CsSeS [No. 2]
functional: r²SCAN+rVV10
formation energy from the elements: -0.8 eV atom⁻¹

AgFeO<sub>2</sub> [No. 15]
functional: r²SCAN+U
V/N: 12 Å3/atom
experimental value: AgFeO2 (R-3m): volume = 12.39 Å³/atom (diffraction)

NaSn<sub>3</sub>P<sub>3</sub> [No. 26]
functional: r²SCAN+rVV10
Sn 5s orbital occupancy per atom: 1.4
tin 5s band centre (filled states only, valence band top at zero): -6.95 eV
Sn 5p orbital occupancy per atom: 2.3
P 3p orbital occupancy per atom: 3.8
phosphorus 3p band centre (filled states only, valence band top at zero): -2.57 eV

Hf<sub>5</sub>Ir<sub>3</sub> [No. 178]
functional: r²SCAN
hafnium 5d density of states at the Fermi energy per eV per hafnium atom: 0.86
iridium 5d density of states at the Fermi energy per eV per iridium atom: 0.27